Calculated properties

HgMgSe2 (space group Cmc2_1, No. 36) by HSE06 hybrid DFT => calculated smallest direct gap 1.566 eV
NbI5 (space group P-1), at 4 GPa by rev-vdW-DF2 (remark: doubtful) => mean electron mass 1.41 electron masses
PtO (space group P6_3mc, No. 186) by MACE-MPA-0 (machine-learned potential) => volume 13 Å³ per atom [lab value: PtO (P42/mmc): volume 12.34 Å³/atom (diffraction)]
WMoS4 (space group P-6m2, No. 187) by PBEsol+DMFT => calculated band gap 0.9 eV [lab value: WMoS4 (alloy, P63/mmc): band gap 1.4 eV (photoluminescence at ambient conditions)]
tetragonal BaWO4, -2.4% uniaxial strain along [001] by mBEEF => energy relative to the unstrained cell 1.989 meV/atom, uniaxial stress, positive in tension -1.353 GPa
TaPt2Se4STe (space group Cm, No. 8) by HLE17 => density of states within about 0.2 eV of the Fermi level 0.452 states/eV per atom
AgCd2InSe4 (space group I-42m, No. 121) by PET-OMAD-S+D3(BJ) (machine-learned potential) (remark: without LO-TO splitting) => top optical phonon 213 cm⁻¹
SrHfSb2O8 (space group P-3m1, No. 164) by MACE-MPA-0 (machine-learned potential) => volume 17 Å³ per atom
Pb3Mg2S5 (space group I4/mmm), on the lattice of Pb3Cd2S5 by vdW-DF2 => calculated smallest direct gap 0.943 eV
SmLuSi (space group I4/mmm, No. 139), on the lattice of SmScSi by GGA-PBEsol => calculated band gap 0.0 eV
Rb3ErV2O8 (space group P-3m1), +2.4% biaxial strain in the (11-20) plane by HSE06 hybrid DFT (remark: not the ground state) => calculated band gap 5.0 eV
RbIrBiO6 (space group P312) by r2SCAN meta-GGA => net moment 0.3 μB per atom
CaCu2Si2 (space group I4/mmm) by HSE06 hybrid DFT (remark: doubtful: it includes the strain energy of another functional's geometry) => energy of formation -0.4 eV per atom
NiPtCu3 (space group Imm2) by r2SCAN+rVV10 => density of states within about 0.2 eV of the Fermi level 0.791 states/eV per atom
IrAu5 (space group Cmmm) by GGA-PBEsol => volume 16 Å³ per atom
CaAlCl6 (space group Fm-3m, No. 225) by PET-MAD-S 1.6 (machine-learned potential) => longitudinal speed of sound in a polycrystal 5.324 km/s, transverse speed of sound in a polycrystal 3.000 km/s, elastic Debye temperature 313.0 K